First-principles data

ordered Cu3Sn0.5Si0.5 in Pmm2, No. 25; DFT-PBEsol; longest distance from Cu to its first shell of neighbours 2.982 Å
BaZrO3 in Pm-3m, on the lattice of BaTiO3; PW91; calculated smallest direct gap 3.460 eV [expt.: unstrained BaZrO3 (cubic perovskite, Pm-3m): smallest direct gap 4.89 eV (UV-visible transmittance)]
high-temperature clinoenstatite (MgSiO3); MACE-MPA-0 (machine-learned potential); volume 11.2 Å³/atom [expt.: MgSiO3 (Pbca): volume 10.42 Å³/atom (diffraction)]
W3TaS4Se4 in P3m1, No. 156, +1.6% (0001) biaxial strain; PBE+D3(BJ); strain normal to the (0001) plane -0.482 %
4H-Ag, +4.5% shear deformation between [0001] and [11-20]; PBE+D3(BJ); mean Fermi velocity 13.14 10⁵ m/s
InAlO3 in R32, No. 155, under uniaxial strain of +0.75% in the [1-100] direction; DFT-PBEsol; mean transverse strain -0.240 %
ordered W0.5Mo0.5N in Imm2, No. 44, under uniaxial strain of -1.2% in the [010] direction; DFT-PBEsol; calculated band gap 0.00 eV
Al2O3 in R3m, No. 160; DFT-PBEsol; calculated smallest direct gap 4.047 eV [expt.: Al2O3 (α, R-3c): band gap 8.8 eV (direct)]
ZrNb2CN2 in I4/mmm, No. 139, +3% (110) biaxial strain; DFT-PBEsol; strain normal to the (110) plane -1.166 %
ordered Ge0.5Si0.5C in P-4m2, No. 115; GW (G0W0@LDA); calculated band gap 2.36 eV
PtNi2PdGe2Si2 in Pm, No. 6; PET-OMat-S (machine-learned potential); shear modulus (Hill average) 55.59 GPa; Young's modulus (Hill average) 147.6 GPa; Poisson's ratio (Hill average) 0.328; longitudinal speed of sound in a polycrystal 4.936 km/s; transverse speed of sound in a polycrystal 2.498 km/s; elastic Debye temperature 342.3 K
β-NaFeO2-type MgSiN2, under uniaxial strain of +2% in the [100] direction; DFT-PBE; electron effective mass 0.34 m_e
ordered Mg0.5Zn0.5O in Pmc21, No. 26; DFT-PBE; lattice constant a 3.303 Å; lattice constant b 5.673 Å; lattice constant c 5.230 Å; density 4.123 g/cm³; mean distance to the nearest neighbour 1.988 Å; shortest distance from Zn to another atom 1.996 Å
W2Mo2Se7Te in Cm, No. 8; rVV10; formation energy -0.46 eV/atom
GeHfO4 in Cmmm, No. 65; LDA+U; hole mass (harmonic mean over directions) 1.623 m_e
Mn2OS in P-6m2, No. 187, external pressure of 10 GPa; LAK; density of states within about 0.2 eV of the Fermi level 0.068 states/eV per atom; spin polarisation near the Fermi level -0.42 %; largest spin moment on one atom 4.495 μB